[hybrid DFT (HSE06)] rocksalt NdS, [001] axis strained uniaxially by +1.2%: largest spin moment on one atom = 3.044 μB
[DFT (PBEsol)] MnVO3 (R-3): largest spin moment on one atom = 4.044 μB
[DFT (r2SCAN)] In4V2O7 (P-3m1): largest spin moment on one atom = 0.000 μB
[PBE+U] EuPdTl (Pnma): largest spin moment on one atom = 6.750 μB
[mBJ] CoCdCr4O8 (F-43m), cell parameters taken from CoZnCr4O8: largest spin moment on one atom = 2.795 μB
[DFT (r2SCAN)] skutterudite EuOs4Sb12: largest spin moment on one atom = 6.872 μB
[DFT (PBE)] TiYSc2O6 (R32), at 5 GPa: largest spin moment on one atom = 0.861 μB
[DFT (r2SCAN)] CrNbO4 (Cmmm), [010] axis strained uniaxially by +0.75%: largest spin moment on one atom = 2.840 μB
[DFT (PBE)] Co10NiCu (P3m1), (0001) in-plane biaxial strain of -0.8%: largest spin moment on one atom = 1.754 μB, mean in-plane stress, positive in tension = -3.632 GPa
[DFT (PBE)] calcite-type VBO3, collinear AFM, moments changing sign from one (0001) plane to the next: largest spin moment on one atom = 1.509 μB, energy relative to the ferromagnetic start = 98.24 meV per V atom
[HSEsol] Mn2PBr (Cm), [100] axis strained uniaxially by -2%: largest spin moment on one atom = 4.158 μB
[DFT (r2SCAN)] Li4Nb3Mn3Te2O16 (Cm), -1.2% uniaxial strain along [010] (remark: not the ground state): largest spin moment on one atom = 4.116 μB, energy relative to the unstrained cell = 4.773 meV/atom, uniaxial stress, positive in tension = -1.073 GPa
[DFT (LDA)] TiFe5Co6 (P2/m): largest spin moment on one atom = 2.580 μB
[rSCAN] Sr2MnO4 (I4/mmm): largest spin moment on one atom = 2.683 μB; vs experimental value: ordered moment 2.42 μB (K2NiF4 type, for Mn, along c, neutron diffraction)
[HSE03] KTi2TaO6 (P4mm), at 5 GPa (remark: not the ground state): largest spin moment on one atom = 1.220 μB
[DFT (PBE)] CaNi3Si7 (R-3c): largest spin moment on one atom = 0.000 μB
[PBE0] MgZnFe2F10 (C2) (remark: not the ground state): largest spin moment on one atom = 4.069 μB
[DFT (PBEsol)] Hf2TiVO8 (P2), [010] axis strained uniaxially by -2.4%: largest spin moment on one atom = 0.932 μB, energy relative to the unstrained cell = 3.192 meV/atom, uniaxial stress, positive in tension = -3.296 GPa
[PBE+U] Ca3BiNiO6 (C2/c): largest spin moment on one atom = 0.990 μB
[PBE+U] EuClBr (Pnma): largest spin moment on one atom = 6.740 μB
[hybrid DFT (HSE06)] brucite-type H2FeO2: largest spin moment on one atom = 3.695 μB; vs experimental value: ordered moment 3.5 μB (for Fe, 10 K, neutron powder diffraction)
[DFT (PBE)] Cr23C6-type Co20Al3B6: largest spin moment on one atom = 1.160 μB; vs experimental value: ordered moment 0.6 μB (for Co, thermomagnetic measurement)
[DFT (PBEsol)] Li2MnF5 (C2/c), +1% uniaxial strain along [010] (remark: not the ground state): largest spin moment on one atom = 3.155 μB, energy relative to the unstrained cell = 0.243 meV/atom, uniaxial stress, positive in tension = 0.740 GPa
[PBE+U] Ni3Ga2VO8 (R-3m): largest spin moment on one atom = 1.770 μB